At the MACE-MPA-0 (machine-learned potential) level, HfWB2 (Amm2) shows a cell volume per atom of 11.4 Å^3/atom. According to DFT (LDA), Ni$_3$Pd (Pmmn) (ferromagnetic configuration) has a magnetization M of 0.57 μB/atom. In experiments on Ni0.75Pd0.25 (alloy, Fm-3m), the saturation moment per atom is 0.59 μB. According to DFT (PBEsol), BaNi$_2$O$_8$P$_2$ (R$\bar{3}$) (+0.5% (10$\bar{1}$0) biaxial strain) has a maximum site-projected spin moment of 1.559 μ_B, a strain energy of 0.135 meV per atom and an average in-plane normal stress (+ tensile, − compressive) of 0.723 GPa. When unstrained BaNi2O8P2 (R-3) is measured, the ordered moment is 2 μB (for Ni, 4.2 K, neutron diffraction). At the MACE-MPA-0 (machine-learned potential) level, ordered NbAs$_{0.125}$P$_{0.875}$ (C2) (ε_[100] = +0.5%, uniaxial) shows a strain energy of 0.408 meV per atom and a uniaxial stress (+ tensile, − compressive) of 1.652 GPa. According to revPBE, AgH$_2$NaO$_2$ (Pm) has a calculated band-gap energy of 0.00 eV. At the DFT (PBE) level, O$_4$TiW (Cmmm) (ε_[001] = +2%, uniaxial) shows a cell volume per atom of 11.2 Å^3/atom. According to PET-OMat-S (machine-learned potential), perovskite-type Mn4C (Pm-3m, #221) has a cell volume per atom of 10.8 Å^3/atom. At the SevenNet-0 (machine-learned potential) level, Co$_8$TaTi$_2$W (R3m) shows a cell volume per atom of 12.3 Å^3/atom. At the DFT (PBE) level, GaInO$_3$ (P6$_3$/mmc) (under biaxial strain of +1.6% in the (0001) plane, other dimensions fixed) shows a conduction-band effective mass of 0.16 m_0. At the DFT (PBEsol) level, BaO$_9$Sn$_3$Sr$_2$ (P4/mmm) shows an enthalpy of formation of -2.32 eV per atom. According to DFT (PBE), KLaO$_6$Ti$_2$ (P4/mmm) has a calculated band-gap energy of 1.83 eV. According to r²SCAN+rVV10, L12 Pd$_3$Ti has an enthalpy of formation of -0.67 eV per atom. Measurements on Pd3Ti (P63/mmc) find a formation enthalpy of -260 kJ/mol.